DFT results

Crystal; Symmetry; System; experiment; Method; Remark; top zone-centre optical mode [cm-1]
Pt2NCl; P-4m2; -; -; PET-OMAD-S (machine-learned potential); without LO-TO splitting; 744
ScPbPBr2; P-6m2; at 3 GPa; -; r2SCAN+rVV10; without LO-TO splitting; 433
NiBiO₃; R3c, no. 161; -; -; PET-OMAD-S (machine-learned potential); without LO-TO splitting; 544
rocksalt AgCl; -; -3% (110) biaxial strain; unstrained AgCl (Fm-3m): highest zone-centre phonon 105 cm⁻¹ (290 K, far-infrared reflection); DFT (PBE); without LO-TO splitting; 132